Simulation summary

Mg3In2Si3 [Immm] was studied in PET-OMAD-S (machine-learned potential), where its lowest zone-center optical phonon frequency (negative if imaginary) equals -37.59 cm^-1. Within HSE06, HgZn2S2Se [P3m1] is found to have a computed Eg of 1.05 eV. Within MS-B86bl, CB4Cl6O [R3m] (at 0.5 GPa) is found to have a computed Eg of 4.49 eV. carbon disulphide [Pbcn] (at 1.5 GPa) was studied in HISS, where its electron effective mass equals 1.03 m_e. divanadium nitride [P42/mnm] was studied in rev-vdW-DF2, where its mean atomic volume equals 10.6 Å³/atom. When TiAu (Pm-3m) at ambient pressure is measured, the volume is 17.23 Å³/atom (diffraction). Within r2SCAN+rVV10, B2 TiAu [Pm-3m] (at 7.5 GPa) is found to have a mean atomic volume of 16.4 Å³/atom. Zr5NbC2As2 [Amm2] was studied in PBEsol, where its ΔEf equals -1.01 eV/atom. Within HSE06+BSE, LiSeAsS [Cm] is found to have a median energy of optical excitations of 1.631 eV.